Simulation summary

Q: What does PET-OMat-S (machine-learned potential) give for Fe3Ga (Cmcm, no. 63)?
A: The average volume per atom is 12 Å3/atom.
In the lab, Fe3Ga (Pm-3m) shows a volume of 12.45 Å³/atom (diffraction).

Q: What does DFT (PBEsol) give for IrRhCo2Al4 (P4/mmm, no. 123)?
A: The average volume per atom is 12 Å3/atom.

Q: What does MACE-MPA-0 (machine-learned potential) give for SrPd3Cu2 (P6/mmm)?
A: The average volume per atom is 18 Å3/atom.

Q: What does HISS give for AlW4 (I4/m, no. 87)?
A: The average volume per atom is 15 Å3/atom.

Q: What does DFT (PBEsol) give for Ta3Ir (Pm-3n, no. 223)?
A: The average volume per atom is 17 Å3/atom.

Task: estimate the PET-MAD-S 1.6 (machine-learned potential) result for Fr9Bi2Sb (Immm, no. 71) (remark: doubtful: it relaxed to a cell whose proportions differ from the given one's by over 8%).
Answer: average volume per atom 59 Å3/atom

Task: estimate the hybrid DFT (HSE06) result for Ba2Ga3Al4Si (P-4m2).
Answer: average volume per atom 22 Å3/atom

Q: What does MACE-MPA-0 (machine-learned potential) give for TaMnCo2 (Fm-3m, no. 225)?
A: The average volume per atom is 13 Å3/atom.

Task: estimate the MACE-MPA-0 (machine-learned potential) result for Sn4GeSe5 (I4, no. 79).
Answer: average volume per atom 27 Å3/atom

Q: What does MACE-MPA-0 (machine-learned potential) give for La3SmN4 (Pm-3m, no. 221)?
A: The average volume per atom is 18 Å3/atom.

Q: What does PET-MAD-S 1.6 (machine-learned potential) give for Ba3Sr3BiSb2Cl3 (Cm)?
A: The average volume per atom is 38 Å3/atom.

Task: estimate the DFT (PBEsol) result for Fe3Ni4Pd (Cmmm, no. 65).
Answer: average volume per atom 11 Å3/atom

Task: estimate the DFT (r2SCAN) result for K2TeSe3 (P21/c, no. 14).
Answer: average volume per atom 36 Å3/atom

Q: What does DFT (PBEsol) give for KTcCl6 (R-3m, no. 166)?
A: The average volume per atom is 25 Å3/atom.

Q: What does DFT (r2SCAN) give for Hf3ZrTi4As4 (Amm2)?
A: The average volume per atom is 17 Å3/atom.

Q: What does DFT (PBEsol) give for MgLaRu (P-62m, no. 189)?
A: The average volume per atom is 21 Å3/atom.